Calculated properties

With RPBE, we obtain for rutile SnO2 (+1.5% biaxial strain in the (001) plane) an energy relative to the unstrained structure of 3.991 meV per atom and a mean in-plane normal stress in the tension-positive convention of 3.472 GPa. In experiments on CdSe (P63mc), the shear modulus is 15.3 GPa, the Young's modulus is 42 GPa, the C11 is 74.9 GPa (wurtzite, single crystal, 298 K, adiabatic), the C12 is 46.1 GPa (wurtzite) and the C13 is 39.3 GPa (at room temperature, on a single crystal). With GGA-PBEsol, we obtain for wurtzite CdSe (space group No. 186) a polycrystalline shear modulus in the Voigt-Reuss-Hill approximation of 14.81 GPa, an isotropic Young's modulus in the Voigt–Reuss–Hill (VRH) scheme of 40.58 GPa, an elastic tensor component C11 of 72.94 GPa, an elastic tensor component C12 of 44.45 GPa and an elastic tensor component C13 of 37.95 GPa. Calculations on CuMnSb (space group No. 119) with LDA yield a net magnetic moment μ of 0.00 μB/atom. Experiment gives unstrained PbHfO3 (Pbam) a volume of 14.12 Å³/atom (diffraction). With MACE-MPA-0 (machine-learned potential), we obtain for PbHfO3 (space group No. 87) (+2% biaxial strain in the (001) plane) a volume per atom of 18.2 A^3/atom. Calculations on γ-SnF2 (+2% biaxial strain in the (001) plane, other dimensions held) with GGA-PBEsol yield a mean NN distance of 2.122 Å, a d_min(Sn–first shell) of 2.122 Å and a d_max from Sn to its first coordination shell of 2.337 Å. Calculations on Nb2WCN2 (space group P3m1) (+1.6% uniaxial strain along [0001]) with GGA-PBE yield an average transverse strain of -0.278 %. Calculations on Al2CS (space group No. 160) (-0.5% uniaxial strain along [1-100]) with GGA-PBE yield a lattice parameter a of 3.448 Å, a c-axis lattice parameter of 18.24 Å, a density of 2.591 g/cc, a mean NN distance of 2.044 Å, a d_min(S–first shell) of 2.321 Å and a d_max from S to its first coordination shell of 2.614 Å. With PET-OMAD-S (machine-learned potential), we obtain for RbInS2 (space group No. 122) a lowest ω_opt(Γ) (< 0 if imaginary) of 46.74 cm^-1.